DFT results

We ran PET-OMAD-S (machine-learned potential) on GeSi3O8 (space group C2, monoclinic) (-2.4% (001) biaxial strain) and found that its energy relative to the unstrained cell is 2.659 meV/atom and its mean in-plane stress, positive in tension is -1.274 GPa.
We ran DFT (PBE) on tantalum diboride (space group P6_3/mmc, hexagonal) (lattice parameters set to WB2 values) and found that its mean distance to the nearest neighbour is 1.929 Å and its mean distance from the Ta site to its 10 nearest neighbours is 2.352 Å.
We ran DFT (PBEsol) on WRu3 (space group Pm-3m, cubic) (lattice parameters set to NbRu3 values) and found that its density of states within about 0.2 eV of the Fermi level is 0.898 states/eV per atom, its mean Fermi velocity is 4.895 10⁵ m/s, its shear modulus (Hill average) is 174.4 GPa, its Young's modulus (Hill average) is 439.3 GPa, its elastic constant C11 is 459.8 GPa and its elastic constant C12 is 227.0 GPa.
When MgSnO3 (space group Pca21) (on the lattice of CdSnO3) is calculated with DFT (PBEsol), the theoretical smallest direct gap is 0.972 eV.
When GeSiO4 (space group P2_1, monoclinic) (+3% (001) biaxial strain) is calculated with DFT (PBEsol), the electron effective mass is 0.56 electron masses.
When InGaSeTe (space group Fmmm, orthorhombic) is calculated with DFT (PBE), the longest distance from Ga to its first shell of neighbours is 2.677 Å.
When indium orthotantalate (space group Cmc2_1, orthorhombic) is calculated with HSE06@PBE, the theoretical smallest direct gap is 3.587 eV.
We ran DFT (PBEsol) on Ge2SiN4 (space group Cc, monoclinic) (+1.2% shear deformation between [100] and [010]) (remark: doubtful) and found that its hole mass (harmonic mean over directions) is 1.380 m_e.
We ran DFT-LDA on TaNb3N4 (space group P-6m2, hexagonal) (+1.5% (10-10) biaxial strain) and found that its volume is 11 Å³ per atom.
We ran DFT (PBEsol) on Na6SbBi (space group P-6m2, hexagonal) and found that its density is 3.285 g/cm³, its mean distance to the nearest neighbour is 3.120 Å, its lattice constant a is 5.359 Å, its lattice constant c is 9.526 Å and its mean distance from the Sb site to its 11 nearest neighbours is 3.309 Å.
We ran DFT (PBE) on NbSeTe (space group P-6m2, hexagonal) (remark: doubtful: it includes the strain energy of another functional's geometry) and found that its formation energy is -0.6 eV per atom.
We ran PBE+D3(BJ) on Mo3ReS7Se (space group P3m1) and found that its formation energy is -0.8 eV per atom.
We ran DFT (PBEsol) on Ag2CoBi (space group Fm-3m, cubic) and found that its magnetic moment is 0.3 μB per atom.
When Co6TaGeSi (space group P-6, hexagonal) (AFM stacking of FM (0001) layers) is calculated with revTPSS, the density of states within about 0.2 eV of the Fermi level is 1.230 states/eV per atom and the largest spin moment on one atom is 0.000 μB.
When SrCaTi2O6 (space group Cmcm) (-1.5% biaxial strain in the (010) plane) is calculated with DFT (PBEsol), the volume is 11 Å³ per atom.
We ran r²SCAN+D4 on AgBiSbI (space group R3m, rhombohedral) (remark: doubtful: the gap is so narrow that the bands may be inverted) and found that its electron effective mass is 0.23 electron masses.
We ran GFN1-xTB (tight binding) on Sn7C (space group P-43m, cubic) and found that its volume is 28 Å³ per atom.
When ScTaC2 (space group Imma, orthorhombic) is calculated with PET-OMAD-S (machine-learned potential), the bulk modulus is 234 GPa.
We ran SCAN on cubic barium metastannate (space group Pm-3m, cubic) and found that its volume is 14 Å³ per atom. Experiment gives it a volume of 13.87 Å³/atom (diffraction).
We ran DFT (PBE) on HfAlB4 (space group Pmmm, orthorhombic) and found that its formation energy is -0.4 eV per atom.
When TiSiO4 (space group Cmmm) is calculated with PET-MAD-S 1.6 (machine-learned potential) (remark: without LO-TO splitting), the highest zone-center phonon is 867 cm⁻¹.
We ran PET-OMat-S (machine-learned potential) on YSbSe4 (space group Cmc21) (at 1.5 GPa) and found that its volume is 27 Å³ per atom.
When KLiNb2O6 (space group R32, rhombohedral) is calculated with MACE-MPA-0 (machine-learned potential), the volume is 13 Å³ per atom.
When magnesium metagermanate (space group R32, rhombohedral) (+2.4% (0001) biaxial strain) is calculated with rigid-ion Morse (force field), the volume is 10 Å³ per atom. Experiment gives unstrained MgGeO3 (C2/c) a volume of 10.88 Å³/atom (293 K, diffraction).